When tetragonal CrCa₂O₃Cl in P4/nmm is calculated with DFT-LDA, the magnetization M is 0.4 μB per atom.
When chalcopyrite SnCdAs₂ (biaxially strained by +1.5% in the (110) plane) is calculated with WC, the volume per atom is 28 A^3/atom.
When hexagonal Al₃Co₂Nb₃ in P-62m is calculated with GGA-PBEsol, the elastic modulus C13 is 134.7 GPa, the elastic modulus C33 is 225.3 GPa, the elastic modulus C44 is 94.89 GPa, the maximum spin magnetic moment on a single atom is 0.612 μ_B, the Hill-averaged Poisson ratio is 0.302 and the aggregate compressional wave velocity VP is 6.420 km s⁻¹.
When triclinic C₈H₁₂N₄ in P-1 (uniaxial strain ε = +1.2% along [001]) is calculated with SCAN0, the theoretical energy gap is 5.9 eV.
We ran GGA-PBEsol on Ge2Bi2S5 in Cm and found that its effective mass of electrons is 0.20 m₀.
In the lab, unstrained Li3PO4 (γ, Pnma) shows a band gap of 8.0 eV (single crystal). When β-Li₃PO₄ in Pmn2₁ (uniaxial strain ε = -3% along [100]) is calculated with HSE, the theoretical minimum direct band gap is 7.946 eV.
As measured, C17H22B10 (P-1) has a = 6.971, b = 11.76, c = 12.98 Å (single crystal, 293 K, single-crystal X-ray diffraction, on the paper's own axes). When triclinic C₁₇H₂₂B₁₀ in P-1 is calculated with rVV10, the cell parameter along the b axis is 11.65 Å, the mass per unit volume is 1.258 g/cm3, the mean nearest-neighbour distance is 1.171 Å, the smallest first-neighbour distance of boron is 1.181 Å and the maximum distance from B to its first-shell neighbors is 1.191 Å.
In the lab, SiC (cubic, F-43m) shows a smallest direct gap of 6.0 eV (300 K). We ran DD-RSH-CAM on 27H-SiC and found that its theoretical minimum direct band gap is 4.284 eV.
We ran HSEsol on D022 Al₃Zr in I4/mmm and found that its volume per atom is 17 A^3/atom.
When trigonal PtNiBa₂S₆ in P3m1 is calculated with HSE (remark: doubtful), the theoretical minimum direct band gap is 1.115 eV.
When Rb3VTe4 in I-43m is calculated with HSE, the theoretical minimum direct band gap is 1.525 eV, the elastic modulus C11 is 24.68 GPa, the elastic modulus C12 is 4.03 GPa and the elastic modulus C44 is -3.29 GPa.
When cubic PdK₂H₆ in Fm-3m is calculated with PET-MAD-S 1.6 (machine-learned potential), the aggregate compressional wave velocity VP is 3.770 km s⁻¹, the speed of sound (shear waves, polycrystal) is 2.250 km s⁻¹ and the Debye temperature from elastic constants is 302.9 K.
When monoclinic MoNb₁₀ in C2/m is calculated with vdW-DF3-opt2, the density of electronic states g(E) within roughly 0.4 eV on either side of the Fermi level is 1.306 states/eV per atom.
We ran r²SCAN on orthorhombic Ti₂ZrBa₃O₉ in Amm2 (under 3 GPa pressure) and found that its theoretical minimum direct band gap is 2.634 eV.
We ran GLLB-SC on wurtz-stannite GaCd₂AgS₄ (biaxially strained by -3% in the (001) plane) and found that its hole effective mass (harmonic mean over directions) is 0.537 m₀.
We ran optPBE-vdW on triclinic C₆H₅BrN₂ in P-1 (under 2 GPa pressure) (remark: doubtful) and found that its hole effective mass (harmonic mean over directions) is 3.163 m₀.
We ran rev-vdW-DF2+SOC on trigonal CoNiK₂H₆ in P-3m1 and found that its density of electronic states g(E) within roughly 0.2 eV on either side of the Fermi level is 0.346 states/eV per atom, its maximum spin magnetic moment on a single atom is 0.685 μ_B and its max. abs. orbital moment on a single atom is 0.091 μ_B.
When triclinic C₅₂H₆₂Si₂ in P-1 (under 3 GPa pressure) is calculated with HSE06+D3(BJ), the theoretical minimum direct band gap is 0.789 eV.
When monoclinic VOF₂ in C2/c is calculated with GGA-PBEsol, the magnetization M is 0.2 μB per atom.
We ran r²SCAN on cubic ZnAuLaCa in F-43m and found that its volume per atom is 25 A^3/atom.
We ran SCAN+rVV10 on cubic Fe₄TiMg in F-43m (uniaxially strained by +1% along [111], zero transverse strain) (remark: doubtful) and found that its density of electronic states g(E) within roughly 0.2 eV on either side of the Fermi level is 0.774 states/eV per atom, its spin polarisation in the vicinity of the Fermi level is -27.60 % and its maximum spin magnetic moment on a single atom is 2.044 μ_B.
When tetragonal Ni₂CoIr₅ in I4/mmm is calculated with PET-OMat-S (machine-learned potential), the volume per atom is 13 A^3/atom.
We ran HSE on rhombohedral InSc₂S in R-3m (uniaxial strain ε = -3% along [1-100]) and found that its volume per atom is 20 A^3/atom.
When NaPdAu3C6N6 in P312 (at 12 GPa) is calculated with OFR2 (remark: doubtful: the average over energy may be far from the value at the Fermi level itself, and can even change the other way), the density of electronic states g(E) within roughly 0.4 eV on either side of the Fermi level is 0.337 states/eV per atom.
When monoclinic GaAlNa₄F₁₀ in C2/m (+3.6% [100]/[010] shear strain) is calculated with HSE06+BSE, the Eb (lowest direct exciton) is 2.262 eV, the EX (lowest bright state) is 6.426 eV, the lowest photon energy hν with α ≥ 10 μm⁻¹ is 6.313 eV, the power reflection coefficient at 589 nm is 2.984 % and the refractive index at 589 nm is 1.418.
When monoclinic Co₅Te₈ in C2/m is calculated with N12, the magnetization M is 0.0 μB per atom.
We ran DFT-LDA on orthorhombic AuUCsTe₃ in Cmcm (biaxially strained by +1.2% in the (010) plane) and found that its density of electronic states g(E) within roughly 0.4 eV on either side of the Fermi level is 1.172 states/eV per atom, its spin polarisation in the vicinity of the Fermi level is 98.67 %, its maximum spin magnetic moment on a single atom is 2.004 μ_B, its strain energy is 1.973 meV atom⁻¹ and its mean in-plane stress σ∥ (positive = tensile) is 0.702 GPa.
When C10H6O2 in P-1 is calculated with r2SCAN+D3(BJ)+SOC (remark: doubtful), the effective mass of electrons is 2.27 m₀.
We ran PBEsol+D3(BJ) on CaIn2Se4 in P-42m and found that its theoretical minimum direct band gap is 1.205 eV.
We ran rVV10 on C6F4I2 in P21/c and found that its hole effective mass (harmonic mean over directions) is 1.617 m₀.
Experiment gives unstrained Pu2O2S (P-3m1) a volume of 18.13 Å³/atom (diffraction). When trigonal Pu₂O₂S in P-3m1 (uniaxial strain ε = +2.4% along [0001]) is calculated with MACE-MPA-0 (machine-learned potential), the volume per atom is 18 A^3/atom.
We ran GGA-PBEsol on trigonal InCdNaCl₆ in P312 and found that its volume per atom is 26 A^3/atom.